Calculated properties

compound; space group; case; expt.; functional; remark; result
YAl3N4; Pca21; -; -; r²SCAN; -; "density 4.01 g/cm³; energy above competing phases 49 meV/atom; cohesive energy 5.92 eV/atom"
PtVSbS₆; No. 11; -; -; r²SCAN+rVV10; the magnetic order is undecided; "largest atomic moment 1.23 μB; magnetisation 0.07 T; size of the spin polarisation at Fermi level 51 %"
Mn₂SiO₄ (112̄0) surface; No. 148; -; -; r²SCAN; -; surface energy 1.1 J/m²
ZnAu₃GaSe₄; No. 1; -; -; r²SCAN+rVV10; -; volume 24 Å³ per atom
CuSi₂P₃; No. 44; nonmagnetic calculation; -; r²SCAN; -; "density 3.30 g/cm³; cohesive energy 4.17 eV/atom; states at Fermi level 0.05 per eV per atom"
cubic Sc2O3; Ia-3; -; volume = 11.89 Å³/atom (296 K, diffraction); r²SCAN+U; -; volume 12 Å³ per atom
Mn₄Cu; No. 139; -; -; r²SCAN; -; energy of formation -0.1 eV per atom
Fe₅Pt₃ (101) surface; No. 139; -; -; r²SCAN; -; surface energy 1.9 J/m²
Ba₂CuO₃ (110) surface; No. 71; -; -; r²SCAN; -; surface energy 0.6 J/m²
Mg₃CoNiAl; No. 216; -; -; r²SCAN; -; "largest atomic moment 1.52 μB; magnetisation 0.00 T; size of the spin polarisation at Fermi level 0.00 %; lead of parallel spins over the best other order -11 meV per magnetic atom"
Cd₄MnTeSe₄; No. 82; -; -; r²SCAN+rVV10; -; "density 5.47 g/cm³; energy above competing phases 16 meV/atom; cohesive energy 2.91 eV/atom"
MnSeO₃; No. 62; -; -; r²SCAN+U+rVV10; -; net moment 0.0 μB per atom
La₁₂Cu₅AlSi₃Te₃S₂₅; No. 1; -; -; rev-vdW-DF2; -; volume 23 Å³ per atom
Er₂RhSi₂; No. 12; -; -; r²SCAN; -; energy of formation -1.0 eV per atom
NbCoPd₄; No. 38; double counting: fixed, bands: r2scan, kelvin: 600; -; r²SCAN+DMFT at 600 K with a fixed double counting, paramagnetic; -; "paramagnet's gap by DMFT 0.0 eV; mass enhancement by DMFT 1.49; electronic heat capacity coefficient γ by DMFT, per formula unit 12.2 mJ/(mol K²); paramagnet's largest lasting local moment along one axis by DMFT 0.51 μB; largest instantaneous local moment along one axis by DMFT 1.72 μB"
HfSn₂O₆; No. 60; -; -; r²SCAN+rVV10; -; "density 7.83 g/cm³; energy above competing phases 32 meV/atom; cohesive energy 5.97 eV/atom"
Fe₃Ni₃Sb₄; No. 8; -; -; r²SCAN+rVV10; the magnetic order is undecided; "largest atomic moment 2.85 μB; magnetisation 0.57 T; size of the spin polarisation at Fermi level 24 %; lead of parallel spins over the best other order 0.0 meV per magnetic atom"
MnAl₅ (112̄1) surface; No. 189; -; -; r²SCAN; -; surface energy 1.1 J/m²
Ni₄BeSi₇; No. 215; -; -; r²SCAN; -; bulk modulus 175 GPa
Rh₃F₄; No. 1; -; -; r²SCAN; -; energy of formation -1.3 eV per atom
ScVAsSe₂; No. 13; -; -; r²SCAN+rVV10; -; volume 22 Å³ per atom
Zn₂FeV₃O₁₁; No. 2; -; -; r²SCAN+U; -; "largest atomic moment 3.87 μB; magnetisation 0.00 T; lead of parallel spins over the best other order -11 meV per magnetic atom"
Al₂V₃O₆; No. 12; -; -; r²SCAN+U; -; "density 4.75 g/cm³; energy above competing phases 119 meV/atom"
MgScAlSe₄; No. 74; -; -; r²SCAN; -; mass that the first step gives off as Se 28.7 %